| compound | space group | theory | volume [Å³ per atom] | experiment |
|---|---|---|---|---|
| AlSc2Ge2 | P4/mbm | DFT (PBE) | 18.5 | - |
| Hg2Na3 | P4_2/mnm | DFT (r2SCAN) | 27.5 | volume 27.57 Å³/atom (193 K, diffraction) |